First-principles data

DFT (PBEsol) gives Yb (ytterbium) in Fm-3m, cubic an isotropic shear modulus μ (Hill approximation) of 10.45 GPa, an aggregate Young's modulus Y (VRH) of 26.05 GPa, a C11 of 21.69 GPa, a C12 of 14.82 GPa and a C44 of 21.05 GPa. Experimentally, it has a shear modulus of 9.9 GPa (CRC handbook value), a Young's modulus of 23.9 GPa (fcc, 298 K), a C11 of 18.6 GPa (single crystal), a C12 of 10.4 GPa (single crystal) and a C44 of 17.7 GPa (single crystal).
DFT (PBE) predicts that Sc3Al2N5 in I4/mmm has an isotropic shear modulus μ (Hill approximation) of 157.8 GPa, an aggregate Young's modulus Y (VRH) of 377.1 GPa, a C11 of 420.8 GPa, a C12 of 50.30 GPa, a C13 of 129.1 GPa and a C33 of 398.9 GPa.
SevenNet-0+D3(BJ) (machine-learned potential) predicts that wurtzite cadmium(II) selenide has an isotropic shear modulus μ (Hill approximation) of 11.37 GPa, an aggregate Young's modulus Y (VRH) of 31.74 GPa, a C11 of 66.53 GPa, a C12 of 46.13 GPa, a C13 of 38.77 GPa and a C33 of 74.36 GPa. Measurements on it find a shear modulus of 15.3 GPa, a Young's modulus of 42.17 GPa (polycrystal, 295 K, from pulse-echo speeds of sound), a C11 of 74.6 GPa (hexagonal, 298 K, ultrasound), a C12 of 45.16 GPa (hexagonal, single crystal, 298 K), a C13 of 39.26 GPa (single crystal, 298 K) and a C33 of 84.5 GPa (wurtzite).
DFT (PBEsol) predicts that Pb2SSe in R-3m, rhombohedral (on the lattice of Sn2SSe) has an isotropic shear modulus μ (Hill approximation) of 35.76 GPa, an aggregate Young's modulus Y (VRH) of 93.20 GPa, a C11 of 126.5 GPa, a C12 of 43.27 GPa, a C13 of 67.72 GPa and a C33 of 100.4 GPa.
DFT (PBEsol) predicts that epsilon-iron monosilicide has an isotropic shear modulus μ (Hill approximation) of 152.6 GPa, an aggregate Young's modulus Y (VRH) of 377.9 GPa, a C11 of 422.9 GPa, a C12 of 149.1 GPa, a C44 of 164.1 GPa and a Poisson's ratio (Hill) of 0.238. When it is measured, the shear modulus is 116.5 GPa (ultrasonic interferometry with synchrotron X-rays), the Young's modulus is 310 GPa, the C11 is 316.7 GPa (single crystal, 300 K), the C12 is 105.8 GPa (single crystal, 6.5 K, ultrasonic pulse-echo) and the C44 is 125.2 GPa (single crystal, 300 K).
PET-OMat-S (machine-learned potential) gives TaTi3Si3Ge in Pm an isotropic shear modulus μ (Hill approximation) of 89.28 GPa and an aggregate Young's modulus Y (VRH) of 224.4 GPa.
PET-MAD-S 1.6 (machine-learned potential) predicts that TaNbMoP3 in Amm2 has an isotropic shear modulus μ (Hill approximation) of 113.5 GPa, an aggregate Young's modulus Y (VRH) of 280.2 GPa, a Poisson's ratio (Hill) of 0.234, an aggregate compressional wave velocity V_P of 6.259 km/s, a transverse sound velocity v_t of the polycrystalline aggregate of 3.688 km/s and an elastic Debye temperature θ_D of 489.7 K.
DFT (PBEsol) predicts that In3P2Sb in Imm2, orthorhombic (on the lattice of In3As2Sb) has an isotropic shear modulus μ (Hill approximation) of 26.47 GPa, an aggregate Young's modulus Y (VRH) of 64.98 GPa, a Poisson's ratio (Hill) of 0.228, an aggregate compressional wave velocity V_P of 3.941 km/s, a transverse sound velocity v_t of the polycrystalline aggregate of 2.341 km/s and an elastic Debye temperature θ_D of 247.6 K.